DFT (PBEsol) run on CsLaCdS3 in Cmcm finished: average volume per atom = 30.0 Å³/atom
r²SCAN-L run on AgYMg₂ in F4̄3m (remark: doubtful: it includes the strain energy of another functional's geometry) finished: formation energy per atom = -0.17 eV per atom
SOGGA run on BaMgSbH in P4/nmm finished: formation energy per atom = -0.72 eV per atom
DFT (PBEsol) run on NiCo₂Fe₂Ir in P2₁, 2 + 2 superlattice finished: calculated band gap = 0.00 eV
vdW-DF2 run on LiLa2AuO2TeS in Pmm2, 1 + 1 superlattice finished: harmonic average of the effective mass of holes over crystal directions = 0.457 m₀
DFT-LDA run on Re₂S₂SeTe in P3m1 finished: average DOS within approximately ±0.4 eV of the Fermi level = 0.815 states/eV per atom
PET-OMat-S (machine-learned potential) run on CoNi3S4 in P-43m finished: Hill-averaged shear modulus GH = 19.03 GPa, E_Hill = 49.65 GPa, elastic modulus C11 = 79.78 GPa, elastic modulus C12 = 23.58 GPa, elastic modulus C44 = 14.59 GPa, maximum zone-centre vibrational frequency of the computational cell = 344.5 cm⁻¹
DFT-LDA run on Hf2Rh3 in I4/mmm finished: average DOS within approximately ±0.4 eV of the Fermi level = 0.625 states/eV per atom
r2SCAN meta-GGA run on Ti₂CaSrO₆ in P4/mmm, 1 + 1 superlattice finished: average volume per atom = 11.7 Å³/atom
r2SCAN meta-GGA run on W₂TiTa in Pmma, 4 + 4 superlattice finished: average DOS within approximately ±0.4 eV of the Fermi level = 1.123 states/eV per atom
r2SCAN meta-GGA run on HgNd in Pm3̄m (remark: doubtful: the cells may be in different spin or electronic states, so their differences needn't come from the stated change) finished: average volume per atom = 29.0 Å³/atom; vs experiment: volume = 26.98 Å³/atom (diffraction)
HSE06 hybrid DFT run on Ru₂Mn₂ScLuSi₂Ge₂ in C222, 1 + 1 superlattice finished: calculated band gap = 0.00 eV
r2SCAN meta-GGA run on PtFr₂H₂ in I4/mmm (remark: doubtful) finished: harmonic average of the effective mass of holes over crystal directions = 2.771 m₀
DFT (PBEsol) run on Zn₂Cs₂AsP in P6̄m2, 1 + 1 superlattice finished: harmonic average of the effective mass of holes over crystal directions = 0.128 m₀, Hill-averaged shear modulus GH = 24.02 GPa, E_Hill = 58.88 GPa, maximum zone-centre vibrational frequency of the computational cell = 280.9 cm⁻¹, VRH Poisson's ratio = 0.226, longitudinal wave speed cL in a polycrystal = 3.738 km/s
HSE06+BSE run on alpha-AlAgO₂ finished: binding energy of the first direct exciton = 0.393 eV, excitation energy of the lowest-lying bright excitonic state = 3.914 eV, BSE refractive index at 589 nm = 2.466
r2SCAN meta-GGA run on Cu4TiGeS6 in Cm finished: formation energy per atom = -0.66 eV per atom
DFT (PBEsol) run on FeCoPt6 in R-3m, 2 + 2 superlattice finished: Hill-averaged shear modulus GH = 102.0 GPa, E_Hill = 270.5 GPa, VRH Poisson's ratio = 0.326, longitudinal wave speed cL in a polycrystal = 4.586 km/s, aggregate shear-wave velocity VS = 2.329 km/s, Debye temperature from elastic constants = 321.0 K
HSE06 hybrid DFT run on NiCuO₂ in Pmmm, 1 + 1 superlattice finished: average volume per atom = 10.3 Å³/atom
rVV10 run on MgCaSbI, 2D slab finished: formation energy per atom = -1.15 eV per atom
PET-OMAD-S (machine-learned potential) run on AgRhZr₄ in Cmmm finished: bulk modulus K = 123 GPa
DFT-LDA run on MoP in P6₃/mmc finished: average volume per atom = 13.9 Å³/atom; vs experiment: MoP (P-6m2): volume = 14.35 Å³/atom (diffraction)
r²SCAN+D3(BJ) run on In2AlGaSe6 in R3m, 2 + 2 superlattice finished: average volume per atom = 25.4 Å³/atom
HSE06 hybrid DFT run on TiIrRh in P2/m, 1 + 1 superlattice finished: average volume per atom = 14.2 Å³/atom
PET-MAD-S 1.6 (machine-learned potential) run on BiCu₂Ba₂As in P6̄m2, 1 + 1 superlattice finished: formation energy per atom = -0.78 eV per atom